{"formula": "S6Sn2V", "sg": "P-3m1", "case": "-1% uniaxial strain along [11-20]", "xc": "PBE+D3(BJ)", "unit-cell parameter a [Å]": 3.544, "c-axis lattice parameter [Å]": 17.05, "D_calc [g/cm3]": 4.329, "avg. NN distance rNN [Å]": 2.502, "shortest S nearest-neighbour distance [Å]": 2.417, "maximum first-shell S–neighbour separation r_max [Å]": 2.554}
{"formula": "TiCoAgAl", "sg": "P4mm", "xc": "EAM (force field)", "remark": "doubtful: it relaxed to a cell whose proportions differ from the given one's by over 8%", "bulk elastic modulus [GPa]": 108}
{"formula": "η-Hf3N2", "case": "-1% uniaxial strain along [0001]", "xc": "DFT-PBE", "electronic DOS in a window of about ±0.2 eV centered on the Fermi energy [states/eV per atom]": 0.308, "strain-induced change in total energy [meV/atom]": 1.440, "uniaxial stress (tension positive) [GPa]": -3.337}
{"formula": "La2NiO6Sn", "sg": "P2_1/c", "case": "spins ferromagnetic", "xc": "DFT-PBE", "formation energy from the elements [eV per atom]": -2.34}
{"formula": "Cl3CuLi2", "sg": "P-3m1", "xc": "DFT-PBEsol", "conduction-band effective mass [mₑ]": 0.42}
{"formula": "GeSc2Te4", "sg": "I-4m2", "xc": "DFT-PBE", "formation energy from the elements [eV per atom]": -0.81}
{"formula": "GaLa2O6Sc", "sg": "Fm-3m", "case": "at 20 GPa", "xc": "DFT-PBEsol", "theoretical E_gap [eV]": 3.00}
{"formula": "CsCl-type LiPd", "xc": "DFT-PBE", "formation energy from the elements [eV per atom]": -0.42}
{"formula": "Se2Ta", "case": "two-dimensional crystal", "xc": "DFT (LDA)", "remark": "without LO-TO splitting", "maximum zone-center phonon frequency (no LO-TO splitting) [cm-1]": 261}
{"formula": "CrMoN2", "sg": "Pmma", "xc": "DFT-PBE", "remark": "doubtful: the cells may differ in a second way, such as a distortion that only some of them made, so their differences needn't come from the stated change", "electronic DOS in a window of about ±0.4 eV centered on the Fermi energy [states/eV per atom]": 0.609}
{"formula": "Ag6BrClCr2O8", "sg": "P4mm", "case": "-2% uniaxial strain along [100]", "xc": "DFT (LDA)", "strain-induced change in total energy [meV/atom]": 1.011, "uniaxial stress (tension positive) [GPa]": -1.083}
{"formula": "3C-CSi", "case": "+1% biaxial strain in the (001) plane", "xc": "non-SCC DFTB (tight binding)", "remark": "without LO-TO splitting", "maximum zone-center phonon frequency (no LO-TO splitting) [cm-1]": 703, "expt.": "unstrained CSi (3C (zinc blende), F-43m): highest zone-centre phonon 797.5 cm⁻¹ (292 K, FTIR reflectance)"}
{"formula": "Al2O6SrTi", "sg": "R32", "xc": "DFT-PBEsol", "cell volume per atom [Å³/atom]": 10.1}
{"formula": "KBiZr2O6", "sg": "Pmm2", "xc": "SevenNet-0 (machine-learned potential)", "remark": "without LO-TO splitting", "maximum zone-center phonon frequency (no LO-TO splitting) [cm-1]": 697}
{"formula": "tetragonal perovskite O3PbTi", "case": "-2% biaxial strain in the (110) plane", "xc": "mBJ", "theoretical E_gap [eV]": 2.47}
{"formula": "HfS4Zr", "sg": "P-3m1", "case": "+1.2% biaxial strain in the (0001) plane", "xc": "PBE+D3(BJ)", "conduction-band effective mass [mₑ]": 0.69}
{"formula": "Hf2ZrCN", "sg": "R3m", "case": "-0.5% biaxial strain in the (0001) plane", "xc": "DFT-PBEsol", "cell volume per atom [Å³/atom]": 14.3}
{"formula": "AgAu2Sn", "sg": "P-6m2", "case": "+0.8% biaxial strain in the (0001) plane", "xc": "DFT-r2SCAN", "unit-cell parameter a [Å]": 4.293, "c-axis lattice parameter [Å]": 5.500, "D_calc [g/cm3]": 11.74, "avg. NN distance rNN [Å]": 2.775, "shortest Sn nearest-neighbour distance [Å]": 2.843, "maximum first-shell Sn–neighbour separation r_max [Å]": 2.843}
{"formula": "GePdPtSi", "sg": "Pmc2_1", "xc": "DFT-r2SCAN", "maximum first-shell Pt–neighbour separation r_max [Å]": 2.962}
{"formula": "NaCl-type BrRb", "xc": "DFT-PBE", "cell volume per atom [Å³/atom]": 43.2, "expt.": "volume 40.65 Å³/atom (diffraction)"}
{"formula": "O8Si2TiZr", "sg": "P321", "case": "P321 order with 0% unlike pairs", "xc": "DFT-r2SCAN", "cell volume per atom [Å³/atom]": 19.4}
{"formula": "La8Te", "sg": "P-62m", "case": "+3% biaxial strain in the (11-20) plane", "xc": "PET-OMat-S (machine-learned potential)", "strain-induced change in total energy [meV/atom]": 8.700, "⟨σ∥⟩ (tension positive) [GPa]": 1.214}
{"formula": "MnO4Ti2 spinel", "case": "+1.5% uniaxial strain along [110], other dimensions held", "xc": "TPSS", "theoretical E_gap [eV]": 0.00}
{"formula": "AlO3Y", "sg": "P3m1", "xc": "DFT-PBEsol", "lowest zone-centre optic mode frequency (negative when imaginary) [cm-1]": 140.0, "direction-averaged optical dielectric constant": 4.090, "expt.": "AlO3Y (orthorhombic distorted perovskite (Pbnm), Pnma): electronic permittivity 3.625 (single crystal, along b, 300 K, spectroscopic ellipsometry)"}
{"formula": "Ag3Bi2In3", "sg": "Pm", "case": "-1% biaxial strain in the (001) plane", "xc": "DFT-r2SCAN", "electronic DOS in a window of about ±0.2 eV centered on the Fermi energy [states/eV per atom]": 0.367, "strain-induced change in total energy [meV/atom]": 0.461, "⟨σ∥⟩ (tension positive) [GPa]": -0.304}
{"formula": "O4Sn3Zn", "sg": "I4mm", "case": "-2% uniaxial strain along [001]", "xc": "PBE+U+D3(BJ)-ATM", "theoretical smallest valence-to-conduction band gap at the same k-point [eV]": 1.845}
{"formula": "Fe2Ni", "sg": "Cmcm", "xc": "SevenNet-l3i5 (machine-learned potential)", "cell volume per atom [Å³/atom]": 11.6}
{"formula": "TiSi2", "sg": "Immm", "xc": "DFT-r2SCAN", "cell volume per atom [Å³/atom]": 13.9, "expt.": "TiSi2 (Fddd): volume 14.14 Å³/atom (diffraction)"}
{"formula": "Ga2AlP3", "sg": "P3m1", "xc": "DFT-PBEsol", "remark": "without LO-TO splitting", "maximum zone-center phonon frequency (no LO-TO splitting) [cm-1]": 439}
{"formula": "PtTe4Ti", "sg": "P2/m", "xc": "vdW-DF-cx", "remark": "doubtful: it includes the strain energy of another functional's geometry", "formation energy from the elements [eV per atom]": -0.43}
{"formula": "N4NbTaTi2", "sg": "Pmm2", "case": "on the lattice of Zr2TaNbN4", "xc": "optB88-vdW", "electronic DOS in a window of about ±0.2 eV centered on the Fermi energy [states/eV per atom]": 0.484}
{"formula": "C2GeSn", "sg": "Cm", "xc": "PET-MAD-S 1.6 (machine-learned potential)", "cell volume per atom [Å³/atom]": 13.9}